Compound, Symmetry, System, Method, Remark, Result, experimental value
monoclinic HfZrS2TeSe, Pm, "Cl replacing S (site 4 of 4), 1 out of 8", PBE+D3(BJ), "doubtful: the moment doesn't fit the electron count, so bands are partly filled on this k-mesh", computed gap between the highest occupied and lowest unoccupied levels 0.000 eV, -
hexagonal Zr2RuC, P6_3/mmc, "neutral Zr self-interstitial, 32-atom supercell", DFT-r2SCAN, -, DOS within ~0.4 eV of EF 0.609 states/eV per atom, -
monoclinic Ta2AsPO10, C2, -, PET-OMat-S (machine-learned potential), -, excess enthalpy over a mechanical mixture of C2/c TaPO5 and C2/c TaAsO5 4.897 meV atom⁻¹, -
rhombohedral LaYAl2O6, R32, "Si replacing Al, 1 out of 8", HSE06+D3(BJ)-ATM, doubtful, net spin magnetic moment per cell 0.250 μ_B; maximum spin magnetic moment on a single atom 0.015 μ_B, -
trigonal CoCl2, P-3m1, "isolated sheet, 1 monolayer", rev-vdW-DF2, -, mean nearest-neighbour (NN) spacing 2.415 Å; distance between the outermost atomic planes 2.689 Å; lattice constant a 3.475 Å, -
monoclinic Ti3TaAl8, Cm, "neutral vacant Al site (site 1 of 5), 24-atom supercell", DFT-PBEsol, -, mean radial displacement of the defect's first coordination shell (positive outward) -0.024 Å; largest atomic shift in the host crystal 0.093 Å, -
orthorhombic BiSeCl, Pnma, "(001) facet, 7.5 Å thick", PBE+D4, -, ionization potential 5.92 eV, -
SnGeO4, P-421m, "(001) surface, 18.3 Å film", DFT-PBE, -, electron affinity (EA) 5.65 eV, -
trigonal WMoS3Se, P3m1, "Ta replacing W, 1 out of 4", PET-OMat-S (machine-learned potential), doubtful: it includes the strain energy of another functional's geometry, energy of substitution -0.85 eV, -
trigonal MnZnTe2, P-3m1, -, DFT-PBE, -, magnetization M 1.20 μB per atom, -
tetragonal CaTiO3, I4/mcm, -, rigid-ion Morse (force field), -, volume 11.3 Å3/atom, "volume 11.76 Å³/atom (298 K, diffraction)"
orthorhombic Ag2Se, Cmcm, "(100) facet, 6.8 Å thick", RPBE, -, electron affinity (EA) 3.59 eV, -
orthorhombic HInO2, Pmn2_1, "(100) facet, 10.0 Å thick", DFT-r2SCAN, -, ionization potential 6.70 eV, -
Bi2In2As3Br3, -, "neutral As antisite on the In site (next to 1 As and 5 Br) in a sheet, 20-atom supercell", HSE06@PBE, doubtful, ionization potential 5.69 eV, -
orthorhombic Ta2AsP, Imm2, -, DFT-PBEsol, doubtful: it includes the strain energy of another functional's geometry, formation energy from the elements -0.80 eV atom⁻¹, -
monoclinic Ba2PbZn3O6, C2, -, DFT-PBEsol, -, volume 16.2 Å3/atom, -
monoclinic Al3AsSb2, Cm, "neutral vacant Sb site, 30-atom supercell", DFT-r2SCAN, -, mean radial displacement of the defect's first coordination shell (positive outward) -0.260 Å; largest atomic shift in the host crystal 0.711 Å, -
orthorhombic VSn2, Fddd, "(010) facet, 7.1 Å thick", DFT-r2SCAN, -, DOS within ~0.2 eV of EF 0.684 states/eV per atom, -
monoclinic Hf2VC3, C2/m, "(100) facet, 13.5 Å thick", DFT-PBE, -, workfunction 3.95 eV, -
rhombohedral SnBiSbTe4, R3m, "isolated sheet, 2-layer", LAK, doubtful, electron affinity (EA) 4.11 eV, -
NbW3, P4/mmm, -, MACE-MPA-0 (machine-learned potential), -, Debye temperature (elastic) 366.8 K, -
In2Al5AsSb6, P1, "neutral In vacancy (site 2 of 2), 28-atom cell, from the pure elements", DFT-r2SCAN, doubtful: it includes the strain energy of another functional's geometry, E_form 2.84 eV, -
SnI2, R-3m, -, DFT (LDA), -, B0 17 GPa, -
MgO, -, "(110) facet, 6.0 Å thick", DFT-PBEsol, -, ionization potential 4.77 eV, MgO (Fm-3m): ionisation energy 6.7 eV (MIES)